rMS-RPBEl gives Ir₆Ge₂Si (space group P6̄2m, hexagonal) (cell parameters taken from Ni₆Ge₂Si) a calculated E_gap of 0.00 eV.

B3PW91 gives spinel-type lithium molybdate a calculated E_gap of 5.88 eV.

ωB97X predicts that C₂₄H₁₅F₆O₈PSe₈ (space group P1̄, triclinic) (remark: doubtful) has a calculated E_gap of 3.25 eV.

PBE0 gives Mg2FeH6 (space group Fm-3m) a calculated E_gap of 4.66 eV.

M06-SX gives cesium vanadium trichloride (space group P6₃/mmc, hexagonal) ((0001) biaxial strain, ε = +1%) (remark: doubtful: the run may have ended in a false, metastable or unconverged electronic or spin state) a calculated E_gap of 0.00 eV.

optPBE-vdW gives La₃ZrIr₂Rh₂ (space group P4mm, tetragonal) a calculated E_gap of 0.00 eV.

DSH gives PbSrPBr (space group R3m, rhombohedral) (cell parameters taken from BaSrPBr) a calculated E_gap of 1.97 eV.

HSE06 gives Pb₃Cd₃SeTe₅ (space group Cm, monoclinic) (remark: doubtful: the k-points may have missed a band edge, or a crossing of bands) a calculated E_gap of 0.33 eV.

LDA gives SrPbTe2 (space group P4/mmm) (on the lattice of CaPbTe2) a calculated E_gap of 0.95 eV.

HSE06 gives Sn₂ZnCdTe₄ (space group P3m1, trigonal) a calculated E_gap of 0.48 eV.

WC gives ordered In₀.₂₅Al₀.₇₅P (space group Amm2, orthorhombic) a calculated E_gap of 1.28 eV.

rev-vdW-DF2 gives Ga3Se2S (space group P3m1) (at 3 GPa) a calculated E_gap of 0.86 eV.

r²SCAN predicts that MgHg₅Te₆ (space group R32, rhombohedral) has a calculated E_gap of 0.00 eV.

HSE06 predicts that Ca₃YPt₄ (space group I4/mmm, tetragonal) (-1.5% [001] uniaxial strain) has a calculated E_gap of 0.00 eV.

HSE06 gives GeSnC (space group Imma) a calculated E_gap of 0.00 eV.

HSE06 predicts that MnNi₅ (space group P6̄2m, hexagonal) ((0001) biaxial strain, ε = -0.75%) has a calculated E_gap of 0.00 eV.

LAK predicts that Sr₂YFeO₆ (space group Fm3̄m, cubic) has a calculated E_gap of 0.96 eV.

r²SCAN gives Hf2BiN (space group R3m) a calculated E_gap of 0.00 eV.

r²SCAN predicts that Ca₃ScNP₂ (space group Immm, orthorhombic) has a calculated E_gap of 0.67 eV.

r²SCAN gives CoAl₆Ge₂ (space group P6̄, hexagonal) (-4.5% [112̄0] uniaxial strain) a calculated E_gap of 0.00 eV.

HSE06+D3(BJ) gives NbW₃Se₆Te₂ (space group P3m1, trigonal) a calculated E_gap of 0.00 eV.

PBEsol+DMFT gives NaCoCl₃ (space group Cmc2₁, orthorhombic) a calculated E_gap of 4.58 eV.

SCAN+rVV10 predicts that Ba₂PdO₂F₂ (space group I4/mmm, tetragonal) has a calculated E_gap of 0.00 eV.

GLLB-SC predicts that CdZn₅Se₄Te₂ (space group P31m, trigonal) ((0001) biaxial strain, ε = -1.6%) has a calculated E_gap of 1.64 eV.

r2SCAN+rVV10 gives Pd₂CuAl (space group P4/mmm, tetragonal) a calculated E_gap of 0.00 eV.

r²SCAN gives ordered Cd₀.₂₅Zn₀.₇₅O (space group P4̄m2, tetragonal) a calculated E_gap of 0.64 eV. In experiments on Cd0.25Zn0.75O (alloy, P63mc), the band gap is 2.46 eV (film, near-band-edge luminescence).

HSEsol gives LaY₂B₆ (space group R3̄m, rhombohedral) ((0001) biaxial strain, ε = +2%) a calculated E_gap of 0.00 eV.

HSE03 gives Co₆CAs₂ (space group P3̄1m, trigonal) (pressure: 10 GPa) a calculated E_gap of 0.00 eV.

GW (G0W0 from PBE) predicts that Ba2TlPCl2 (space group P-6m2) (+4.5% biaxial strain in the (0001) plane) has a calculated E_gap of 1.17 eV.

sX-LDA predicts that sodium monouranate (space group I4/mmm, tetragonal) has a calculated E_gap of 3.73 eV.

MN12-SX predicts that Ba₂LaTaO₆ (space group C2/m, monoclinic) has a calculated E_gap of 5.19 eV.

HSE06 gives Ag4Cd4Bi (space group I4/mmm) a calculated E_gap of 0.00 eV.